First-principles data

Ba<sub>2</sub>ZrTiO<sub>6</sub> in Fm-3m, No. 225 (at 5 GPa) was studied in B3LYP, where its calculated band gap equals 4.16 eV. As measured, Ba2ZrTiO6 (alloy, Pm-3m) at ambient pressure has a band gap of 3.3 eV (diffuse reflectance).
Within rVV10, Ga<sub>2</sub>CCl<sub>2</sub> in P-3m1, No. 164 is found to have a density of 4.434 g/cm³, a mean distance to the nearest neighbour of 2.356 Å, a lattice constant a of 3.330 Å, a lattice constant c of 8.671 Å and a mean distance from the Ga site to its 3 nearest neighbours of 2.217 Å.
Within PBEsol, RuIrSi2 in P21 is found to have a density of states within about 0.2 eV of the Fermi level of 0.681 states/eV per atom.
ordered Mg<sub>0.25</sub>Zn<sub>0.75</sub>O in Pm, No. 6 was studied in PBEsol, where its density equals 4.980 g/cm³ and its mean distance to the nearest neighbour equals 1.971 Å.
Within PET-MAD-S 1.6 (machine-learned potential), rock-salt LaS in Fm-3m is found to have a longitudinal speed of sound in a polycrystal of 5.223 km/s, a transverse speed of sound in a polycrystal of 2.824 km/s and an elastic Debye temperature of 318.4 K. Measurements on it find a Debye temperature of 276 K (calorimetric, low-temperature specific heat).
Within HSE06@PBE, cubic SrZrO<sub>3</sub> is found to have a calculated smallest direct gap of 5.550 eV.
ordered Al<sub>0.5</sub>Ga<sub>0.5</sub>Sb in P4/mmm, No. 123 was studied in PBE, where its density of states within about 0.2 eV of the Fermi level equals 0.544 states/eV per atom and its mean Fermi velocity equals 8.489 10⁵ m/s.
MnCo<sub>7</sub> in P4/mmm, No. 123 (+2.4% biaxial strain in the (001) plane, other dimensions held) was studied in PBEsol, where its density of states within about 0.2 eV of the Fermi level equals 1.541 states/eV per atom, its spin polarisation near the Fermi level equals -23.93 % and its mean in-plane stress, positive in tension equals 8.189 GPa.
Al<sub>4</sub>NPAs<sub>2</sub> in P-42m, No. 111 was studied in WC (remark: doubtful: it includes the strain energy of another functional's geometry), where its formation energy equals -0.53 eV per atom.
Within PBE+U, LiGeVO<sub>4</sub> in Cmcm, No. 63 is found to have a volume of 10.8 Å³ per atom.
ScNbSn4 in F222 was studied in revPBE, where its volume equals 23.0 Å³ per atom.
NbFeCo<sub>3</sub>Cu<sub>3</sub> in P-4m2, No. 115 was studied in PBEsol, where its net magnetic moment equals 0.56 μB per atom.
Ga<sub>2</sub>AlAs<sub>2</sub>Bi in I-4m2, No. 119 was studied in PET-MAD-S 1.6 (machine-learned potential), where its bulk modulus equals 58 GPa.
Zr<sub>2</sub>CuZnSi<sub>4</sub> in P-4m2, No. 115 was studied in PBEsol, where its density equals 5.758 g/cm³, its mean distance to the nearest neighbour equals 2.567 Å, its lattice constant a equals 3.681 Å, its lattice constant c equals 9.016 Å and its mean distance from the Zr site to its 12 nearest neighbours equals 2.843 Å.
Within PBE, ordered NbAs<sub>0.5</sub>P<sub>0.5</sub> in Imm2, No. 44 (+2% biaxial strain in the (001) plane, other dimensions held) is found to have a lowest optical phonon at the zone centre (negative if imaginary) of 147.4 cm⁻¹.
Within PBEsol, RuIr<sub>2</sub>NbO<sub>8</sub> in Cmmm, No. 65 is found to have a lattice constant a of 6.433 Å, a lattice constant b of 6.554 Å, a lattice constant c of 6.133 Å, a density of 9.072 g/cm³ and a mean distance to the nearest neighbour of 1.964 Å.
WTiO<sub>4</sub> in Cmmm, No. 65 (+2.25% shear strain between [100] and [010]) was studied in PBEsol, where its mean distance to the nearest neighbour equals 1.971 Å, its shortest distance from Ti to its first shell of neighbours equals 1.962 Å and its longest distance from Ti to its first shell of neighbours equals 1.994 Å.
Within MACE-MPA-0 (machine-learned potential), Sr2HfTiO6 in Amm2 is found to have a lowest optical phonon at the zone centre (negative if imaginary) of 69.60 cm⁻¹.
Y<sub>2</sub>GaAlN<sub>4</sub> in Cm, No. 8 was studied in PBE, where its calculated smallest direct gap equals 1.471 eV.
MgZnSiO<sub>4</sub> in C2/m, No. 12 (-3% uniaxial strain along [010]) was studied in GLLB-SC, where its mean electron effective mass equals 0.43 electron masses.
InAlPSb in Pmm2, No. 25 (-3% uniaxial strain along [001]) was studied in PBEsol, where its volume equals 26.7 Å³ per atom.
ordered Hf<sub>0.5</sub>Ti<sub>0.5</sub>S<sub>2</sub> in I-4m2, No. 119 was studied in r2SCAN, where its lattice constant a equals 4.937 Å, its lattice constant c equals 10.75 Å, its density equals 4.492 g/cm³, its mean distance to the nearest neighbour equals 2.437 Å, its shortest distance from S to its first shell of neighbours equals 2.395 Å and its longest distance from S to its first shell of neighbours equals 2.502 Å.
Within PBE, Sr3Nb2SnO9 in P4/mmm is found to have a volume of 13.6 Å³ per atom.
Within PBEsol, CuGaTe<sub>2</sub> in P4/mmm, No. 123 is found to have a volume of 21.9 Å³ per atom.
La4N3F3 in P2/m (-4.5% biaxial strain in the (001) plane) was studied in LDA, where its calculated smallest direct gap equals 0.844 eV.
In5PAs4 in I-4 (-1% uniaxial strain along [100]) was studied in GFN1-xTB (tight binding), where its energy relative to the unstrained cell equals 0.259 meV/atom and its uniaxial stress, positive in tension equals -0.313 GPa.
Within PBE, ZrTiVSi3 in Amm2 is found to have a volume of 15.6 Å³ per atom.
PdNiGeSi in Pm, No. 6 (+2.4% uniaxial strain along [100]) was studied in MACE-MPA-0 (machine-learned potential), where its energy relative to the unstrained cell equals 2.512 meV/atom and its uniaxial stress, positive in tension equals 2.333 GPa.
ordered Sc<sub>0.8</sub>In<sub>0.2</sub>N in R-3m, No. 166 was studied in PET-MAD-S 1.6 (machine-learned potential), where its elastic constant C44 equals 126.9 GPa.
Within MEAM (force field), NiCu4 in R-3m is found to have a volume of 11.6 Å³ per atom.
Within r2SCAN+D3(BJ)-ATM, NaBiS2 in R-3m is found to have a calculated smallest direct gap of 1.975 eV. Experimentally, NaBiS2 (alloy, Fm-3m) has a band gap of 1.4 eV (nanostructure, optical absorption).
Within GW (G0W0 from PBE), cubic LaAlO<sub>3</sub> in Pm-3m, No. 221 (+1.5% uniaxial strain along [110]) is found to have a calculated band gap of 4.53 eV. As measured, unstrained LaAlO3 (amorphous) has a band gap of 5.6 eV.